Calculated properties

Q: What does DFT-PBEsol give for monoclinic Fe3PdNi2 in #12 (biaxially strained by +1% in the (001) plane)?
A: The electronic DOS in a window of about ±0.2 eV centered on the Fermi energy is 0.845 states/eV per atom, the spin polarization near the Fermi level is -59.00 %, the maximum local spin moment is 2.741 μ_B, the elastic strain energy is 2.222 meV per atom and the average in-plane normal stress (+ tensile, − compressive) is 3.092 GPa.

Q: What does MS2 give for Al3V2As3 in R32 (spins ferromagnetic)?
A: The electronic DOS in a window of about ±0.2 eV centered on the Fermi energy is 0.548 states/eV per atom, the spin polarization near the Fermi level is -6.36 % and the maximum local spin moment is 1.424 μ_B.

Q: What does DFT-PBEsol give for a freestanding sheet of CdBr2 (constrained to the CdCl2 lattice)?
A: The conduction band minimum below the vacuum level is 3.58 eV.

Task: estimate the MACE-MPA-0 (machine-learned potential) result for orthorhombic HfSn2SiO8 in #35.
Answer: ΔHf -2.46 eV atom⁻¹

Task: estimate the DFT-PBEsol result for AuCu3-type YSn3.
Answer: lowest zone-centre optic mode frequency (negative when imaginary) 74.68 cm-1

Q: What does PET-MAD-S 1.6 (machine-learned potential) give for tetragonal Th2Si in #140?
A: The ΔHf is -0.56 eV atom⁻¹.

Task: estimate the PET-OMAD-S (machine-learned potential) result for InGa2AlO6 in R3 (R3 order with 50% unlike pairs).
Answer: energy relative to the R3 ordering with 54% unlike pairs 10.54 meV per atom

Q: What does PBE+U give for orthorhombic HfTi2VO8 in #47 (+5.4% shear deformation between [010] and [001])?
A: The magnetization M is 0.08 μB per atom.

Task: estimate the PBE+D3 result for hexagonal In2SeS in #187.
Answer: effective mass of electrons 0.09 m₀

Q: What does DFT-PBE give for trigonal Te in #152 (biaxially strained by +2% in the (0001) plane)?
A: The elastic strain energy is 1.725 meV per atom and the average in-plane normal stress (+ tensile, − compressive) is 0.393 GPa.

Q: What does DFT-r2SCAN give for orthorhombic SrRuO3 in #62 (biaxially strained by -1.2% in the (100) plane)?
A: The electronic DOS in a window of about ±0.4 eV centered on the Fermi energy is 0.822 states/eV per atom, the elastic strain energy is 2.819 meV per atom and the average in-plane normal stress (+ tensile, − compressive) is -2.852 GPa.

Task: estimate the DFT-PBEsol result for orthorhombic Pb2TiSnO6 in #25.
Answer: ΔHf -1.94 eV atom⁻¹

Q: What does DFT-PBEsol give for rhombohedral InGaZnO4 in #160 (-2% uniaxial deformation along [11-20])?
A: The elastic strain energy is 2.431 meV per atom and the stress along the uniaxial loading direction (positive for tension) is -3.262 GPa.

Task: estimate the CHGNet 0.3.0 (machine-learned potential) result for MoP in P-6m2 (+3.38% shear strain between [1-100] and [11-20]) (remark: without LO-TO splitting).
Answer: highest-frequency Γ mode without LO–TO splitting 270 cm-1
Experimentally, unstrained MoP (P-6m2) has a highest zone-centre phonon of 409 cm⁻¹ (single crystal, Raman at room temperature).

Task: estimate the DFT-PBEsol result for cubic HfFeSe in #216 (+2.4% uniaxial deformation along [111]).
Answer: mean atomic volume 15.9 Å^3/atom

Q: What does DFT-PBE give for monoclinic InGaAlN3 in #8 (Cm ordering, 57% unlike pairs)?
A: The mean atomic volume is 12.7 Å^3/atom.

Task: estimate the LAK result for orthorhombic Hf3TiC4 in #65 (+4.5% shear deformation between [010] and [100]).
Answer: electronic DOS in a window of about ±0.2 eV centered on the Fermi energy 0.116 states/eV per atom

Q: What does DFT-PBEsol give for orthorhombic SiO2 in #40 (biaxially strained by +1% in the (100) plane) (remark: without LO-TO splitting)?
A: The highest-frequency Γ mode without LO–TO splitting is 1194 cm-1.
When unstrained SiO2 (P42/mnm) is measured, the highest zone-centre phonon is 966.2 cm⁻¹ (Raman).

Task: estimate the PET-MAD-S 1.6 (machine-learned potential) result for rhombohedral In2GaAlSe6 in #146 (-0.5% uniaxial deformation along [11-20]).
Answer: mean atomic volume 23.3 Å^3/atom

Q: What does WC give for hexagonal Be in #194 (biaxially strained by +1.6% in the (0001) plane)?
A: The electronic DOS in a window of about ±0.2 eV centered on the Fermi energy is 0.064 states/eV per atom.

Q: What does PET-MAD-S 1.6 (machine-learned potential) give for hexagonal HfZrN2 in #187 (under biaxial strain of +3% in the (0001) plane, other dimensions fixed)?
A: The elastic strain energy is 34.93 meV per atom and the average in-plane normal stress (+ tensile, − compressive) is 14.70 GPa.

Task: estimate the DFT-PBEsol result for tetragonal TiMoN in #119 (+1% uniaxial deformation along [001]).
Answer: a-axis length 4.194 Å, c-axis lattice parameter 8.031 Å, theoretical density 7.423 g/cm³, average distance from each atom to its closest neighbor 2.067 Å, minimum distance from Mo to its nearest neighbors 2.061 Å and distance from molybdenum to the furthest atom in its first coordination sphere 2.097 Å

Task: estimate the DFT-PBEsol result for KLiTa2O6 in R32.
Answer: theoretical energy gap 2.57 eV

Q: What does GLLB-SC give for orthorhombic YAgSTe in #25 (biaxially strained by -2% in the (001) plane)?
A: The effective mass of electrons is 0.42 m₀.